According to DFT (PBEsol), cubic Mo2Co (space group #225) (4 GPa) has a cell volume per atom of 14.9 Å3/atom.

At the MACE-MPA-0 (machine-learned potential) level, InGa4BN6 (space group P3m1) shows a cell volume per atom of 11.3 Å3/atom.

At the DFT (r2SCAN) level, cubic SrHfO3 (5 GPa) shows a cell volume per atom of 13.6 Å3/atom.

At the DFT (r2SCAN) level, orthorhombic ordered Zr0.8Hf0.2O2 (space group #71) shows a cell volume per atom of 10.9 Å3/atom.

At the DFT (PBE) level, InGa2AlP4 (space group Pm) shows a cell volume per atom of 22.2 Å3/atom.

At the AM05 level, AlPt3 (space group Pm-3m) shows a cell volume per atom of 14.4 Å3/atom.

At the GFN1-xTB (tight binding) level, monoclinic Ga4PAs2Sb (space group #6) ((100) biaxial strain, ε = -1%) shows a cell volume per atom of 24.5 Å3/atom.

According to DFT (PBEsol), rhombohedral CuIn (space group #166) (5 GPa) has a cell volume per atom of 16.6 Å3/atom.

According to DFT (PBE), monoclinic Y8Co5C12 (space group #12) has a cell volume per atom of 14.1 Å3/atom.

At the rev-vdW-DF2 level, orthorhombic PbSiCSn (space group #25) (under uniaxial strain of +2% in the [010] direction) shows a cell volume per atom of 23.0 Å3/atom.

At the vdW-DF-C09 level, WMoO5 (space group Amm2) shows a cell volume per atom of 13.2 Å3/atom.

At the DFT (PBEsol) level, hexagonal Co4InBi (space group #187) (6 GPa) shows a cell volume per atom of 13.4 Å3/atom.

At the MACE-MPA-0 (machine-learned potential) level, tetragonal RuIr (space group #123) ((001) biaxial strain, ε = +0.75%) shows a cell volume per atom of 14.3 Å3/atom.

At the DFT (r2SCAN) level, tetragonal CSiO4 (space group #109) (under uniaxial strain of -2.4% in the [110] direction) shows a cell volume per atom of 9.4 Å3/atom.

According to SevenNet-l3i5 (machine-learned potential), monoclinic InGaSnO5 (space group #10) has a cell volume per atom of 13.4 Å3/atom.

At the DFT (PBE) level, rhombohedral In2Al5As5Sb2 (space group #160) ((0001) biaxial strain, ε = +2%) shows a cell volume per atom of 27.9 Å3/atom.

At the DFT (PBE) level, rhombohedral NbCrCSi (space group #160) (6 GPa) shows a cell volume per atom of 12.2 Å3/atom.

According to GFN1-xTB (tight binding), rhombohedral Ga7P6As (space group #160) has a cell volume per atom of 22.7 Å3/atom.

According to DFT (r2SCAN), tetragonal Fe4Co5Ni (space group #123) has a cell volume per atom of 11.3 Å3/atom.

According to GFN1-xTB (tight binding), Al4P3As (space group R3m) (-3% uniaxial strain along [1-100]) has a cell volume per atom of 21.2 Å3/atom.

According to DFT (PBEsol), cubic perovskite CsCaF3 has a cell volume per atom of 18.1 Å3/atom.

According to DFT (r2SCAN), tetragonal LaYPt4Ga4 (space group #99) (16 GPa) has a cell volume per atom of 17.1 Å3/atom.

At the PET-OMAD-S (machine-learned potential) level, monoclinic Zr2NiZnAl2 (space group #12) ((001) biaxial strain, ε = -1%) shows a cell volume per atom of 16.3 Å3/atom.

According to DFT (PBEsol), orthorhombic ZnSiO3 (space group #72) (under uniaxial strain of +1.5% in the [100] direction) has a cell volume per atom of 14.0 Å3/atom. Measurements on unstrained ZnSiO3 (C2/c) find a volume of 11.05 Å³/atom (diffraction).